formula  space group  case  theory  volume [Å³ per atom]  expt.
orthorhombic Ni4CoPd  Pmmm  -  r2SCAN  11.4  -
LiHg2GaTe4  I-42m  -  PBEsol  31.9  -
bcc Pt  -  -  PBEsol  15.2  Pt (Fm-3m): volume = 15.09 Å³/atom (diffraction)
MgIrRhAl  F-43m  +2% biaxial strain in the (001) plane  r2SCAN  14.2  -
Pd8Al  I4/mmm  at 6 GPa  PBEsol  14.0  -
tetragonal MgHgSeTe  P-4m2  -  PET-OMat-S (machine-learned potential)  32.1  -
monoclinic LuYCl2Br4  C2  biaxial ε∥ = -0.75%, (001) plane  r2SCAN+D3(BJ)  32.4  -
monoclinic SiSe2  P21/c  -  r2SCAN+D3(BJ)  27.1  SiSe2 (Ibam): volume = 28.25 Å³/atom (diffraction)
triclinic C18H15BrF3NO  P1  -  r2SCAN+D3(BJ)  10.2  volume = 10.73 Å³/atom (233 K, diffraction)
BaEr2CoO5  Immm  -  PET-OMat-S (machine-learned potential)  13.8  volume = 13.67 Å³/atom (diffraction)
α-N  Pa-3  P = 2 GPa  r2SCAN+D3(BJ)  15.9  -
monoclinic Ga2Cr2SeS5  Cm  magnetic ordering: ferromagnetic  LDA  18.6  -